crystal & symmetry & system & theory & remark & result & observed \\
\hline
NaBaSF & P4/nmm, #129 & - & DFT-PBEsol & - & mean atomic volume 22 Å³/atom & - \\
HfZrSnTe6 & P3m1, #156 & - & optB88-vdW & - & lowest q = 0 optical phonon frequency ν_opt (minus sign if imaginary) 11.10 cm^-1 & - \\
ordered Cd0.375Zn0.625S0.625Se0.375 & P3m1, #156 & - & DFT-PBEsol & - & electron effective mass m* 0.12 m₀ & - \\
Pd4PtAg4 & I4/mmm, #139 & - & r2SCAN+rVV10 & - & mean density of states in a window of roughly ±0.2 eV centred on EF 0.457 states/eV per atom & - \\
hexagonal-diamond Ge & P63/mmc & +2% uniaxial strain along [1-100], other dimensions held & DFT-r2SCAN & without LO-TO splitting & highest Γ-point phonon frequency 292 cm^-1 & unstrained Ge (4-layer polytype, P63/mmc): highest zone-centre phonon 299 cm⁻¹ (powder, Raman) \\
Hf2O & P-3m1, #164 & - & HISS & - & mean density of states in a window of roughly ±0.2 eV centred on EF 0.173 states/eV per atom; mean Fermi speed 8.189 10⁵ m/s & - \\
2H-VS2 & P63/mmc & - & r2SCAN+D3(BJ) & - & mean density of states in a window of roughly ±0.2 eV centred on EF 0.165 states/eV per atom; spin polarisation of the electronic states near the Fermi level -54.95 %; maximum spin magnetic moment on a single atom 0.952 Bohr magnetons & - \\
chalcopyrite CdSiP2 & - & - & GLLB-SC & - & theoretical minimum direct band gap 2.358 eV & smallest direct gap 2.71 eV (300 K, reflectance spectra) \\
InVO4-I & - & - & SOGGA11 & - & formation energy from the elements -1.8 eV/atom & - \\
ordered W0.5Mo0.5S0.5Se1.5 & P3m1, #156 & - & rVV10 & - & mean atomic volume 21 Å³/atom & - \\
AuBiTe2 & R-3m, #166 & - & rev-vdW-DF2 & - & mean density of states in a window of roughly ±0.2 eV centred on EF 0.401 states/eV per atom; mean Fermi speed 8.152 10⁵ m/s; polycrystalline shear modulus in the Voigt-Reuss-Hill approximation 17.68 GPa; isotropic Young's modulus in the Voigt–Reuss–Hill (VRH) scheme 48.25 GPa; elastic stiffness constant C11 79.40 GPa; elastic stiffness constant C12 47.50 GPa & - \\
NaAgAl2S2Te2 & C2 & - & MACE-MPA-0+D3(BJ) (machine-learned potential) & - & mean atomic volume 25 Å³/atom & - \\